## monoclinic WAlO₄ [C2/m, #12]
TM results
average volume per atom: 10.0 Å^3/atom
experiment: volume 9.78 Å³/atom (diffraction)

## monoclinic Cu₂CdSnSeSTe₂ [Cm, #8]
PET-MAD-S 1.6 (machine-learned potential) results
ΔEf: -0.37 eV per atom

## tetragonal Ru₃Cu₂Al₅ [P4/mmm, #123]
DFT-r2SCAN results
average DOS within approximately ±0.2 eV of the Fermi level: 0.485 states/eV per atom

## monoclinic Cd₂ZnHgTe₄ [Pm, #6]
PET-OMat-S (machine-learned potential) results
bulk modulus B0: 36 GPa

## orthorhombic SrAg₂GaSn [Imm2, #44]
r²SCAN-L results
average volume per atom: 23.9 Å^3/atom

## monoclinic MgBe₂ZnSeS₃ [Cm, #8]
DFT-PBEsol results
mean high-frequency relative permittivity: 5.490
directionally averaged long-wavelength refractive index: 2.343

## tetragonal Ca₆MgCd₃InGa [I4mm, #107]
r²SCAN+D3(BJ) results
ΔEf: -0.38 eV per atom

## monoclinic Mg₅S₃Se₂ [Cm, #8], -1.2% equibiaxial strain in (001)
AK13 results
calculated smallest valence-to-conduction band gap at the same k-point: 5.569 eV

## orthorhombic HfTiGe₄ [Amm2, #38], -2.4% equibiaxial strain in (001)
DFT-PBEsol results
remark: without LO-TO splitting
highest phonon wavenumber at q = 0 (without LO–TO splitting): 289 cm-1

## rutile-type iridium(IV) oxide, -1.2% equibiaxial strain in (110)
DFT-r2SCAN results
average volume per atom: 10.4 Å^3/atom
experiment: unstrained IrO2 (P42/mnm): volume 10.68 Å³/atom (diffraction)

## ScHf3Ti2 [P-62m]
rMS-RPBEl results
average DOS within approximately ±0.2 eV of the Fermi level: 0.841 states/eV per atom

## trigonal W₂S₃Te [P3m1, #156], ε_[112̄0] = -1%, uniaxial
r²SCAN+D3(BJ) results
remark: without LO-TO splitting
highest phonon wavenumber at q = 0 (without LO–TO splitting): 429 cm-1

## Al2Te5 [Cmc21]
PET-OMat-S+D3(BJ) (machine-learned potential) results
lowest optical-branch frequency at the BZ center (negative for an imaginary mode): 19.28 cm-1

## Ga4As3Sb [P3m1]
DFT-r2SCAN results
lowest optical-branch frequency at the BZ center (negative for an imaginary mode): 42.87 cm-1
direction-averaged lattice contribution to the thermal conductivity at 300 K: 23.80 W m-1 K-1
basal-plane (⊥ c) lattice thermal conductivity at T = 300 K: 26.47 W m-1 K-1
lattice thermal conductivity in the c direction at 300 K: 18.48 W m-1 K-1
average κL at 300 K (isotopically pure): 24.35 W m-1 K-1

## monoclinic Ca₂HfZrSb₂P₂ [P2/m, #10]
PET-MAD-S 1.6 (machine-learned potential) results
ΔEf: -1.11 eV per atom

## corundum V2O3 [R-3c], -2% biaxial strain in the (11-20) plane
DFT-r2SCAN results
average DOS within approximately ±0.2 eV of the Fermi level: 0.466 states/eV per atom
spin polarisation near the Fermi level: 100 %
maximum spin magnetic moment on a single atom: 1.636 μ_B
experiment: unstrained V2O3 (R-3c): ordered moment 1.2 μB (for V)